HSE06 hybrid DFT gives BeGeOs (space group P4/nmm) a computed least direct gap of 0.94 eV and a computed band gap with spin-orbit coupling of 0.50 eV.

r2SCAN meta-GGA predicts that Ba$_3$Ir$_2$O$_9$ (space group P6$_3$/mmc) (remark: the magnetic order is undecided) has a largest atomic moment of 0.95 μB and a magnetisation of 0.00 T.

r²SCAN with the coupling to phonons gives NaO$_3$Sc$_2$ (space group P$\bar{3}$m1) (spin-orbit: if heavy) a Sommerfeld coefficient γ in r2SCAN, with any correction for spin-orbit coupling of 6.38 mJ/(mol K²).

r²SCAN+rVV10 gives the (10-14) surface of BiSnSe2 (space group R-3m) a surface energy of 0.05 J/m2.

r2SCAN meta-GGA predicts that zincblende BP (space group F$\bar{4}$3m) has a volume of 11.7 Å³/atom. When it is measured, the volume is 11.77 Å³/atom (diffraction).

r²SCAN+U predicts that Cs$_3$MnO$_3$ (space group P2$_1$/c) has a volume of 23.6 Å³/atom.

HSE06 hybrid DFT predicts that RbSiTe$_4$TlZn (space group C2/c) has a computed least direct gap of 1.72 eV, a computed band gap with spin-orbit coupling of 1.58 eV, a density of 4.98 g/cm³ and an energy above competing phases of 15 meV/atom.

r2SCAN meta-GGA gives a N$_3$Ti$_4$(101) slab (space group C2/m) a work function of 3.28 eV.

Boltzmann equation in r²SCAN+rVV10 predicts that Bi$_2$MnTe$_4$ (space group R$\bar{3}$m) (remark: without scattering by spins) has a ratio of the best direction's lattice thermal conductivity to the worst's at 300 K by the Boltzmann equation in r2SCAN of 2.65, a lattice thermal conductivity in r2SCAN with dispersion forces at 300 K in the worst direction of 0.66 W/(m K) and a mean lattice thermal conductivity at 300 K by the Boltzmann equation in r2SCAN of 1.39 W/(m K).

r²SCAN+rVV10 predicts that Bi$_2$Sr$_4$Te (space group I$\bar{4}$2d) has a density of 5.86 g/cm³, an energy above competing phases of -26 meV/atom and a cohesive energy of 3.60 eV/atom.

HSE06, without spin-orbit coupling predicts that ScAlN2 (space group Pmc21) has a computed band gap in the photodiode of 4.23 eV.

r2SCAN meta-GGA gives Co$_2$Te$_2$Tl (space group Cmmm) a largest atomic moment of 1.95 μB, a magnetisation of 0.00 T, a size of the spin polarisation at Fermi level of 0.00 % and a lead of parallel spins over the best other order of -41 meV per magnetic atom.

r²SCAN+rVV10 predicts that Be3InPS3 (space group R3m) has a volume of 17.1 Å³/atom.

r2SCAN meta-GGA predicts that B$_6$Li$_2$ScTi (space group P3m1) has a formation energy of -0.68 eV/atom.

r2SCAN meta-GGA gives ordered MgW$_{0.5}$Mo$_{0.5}$N$_2$ (space group P$\bar{6}$m2) a bulk modulus of 272 GPa.

HSE06, intrinsic part, bands filled at 300 K predicts that GeOsSi (space group P4mm) has a spin Hall conductivity in HSE06 of 491 ħ/e S/cm and a spin Hall conductivity in HSE06 with the spin along its own flow of 230 ħ/e S/cm.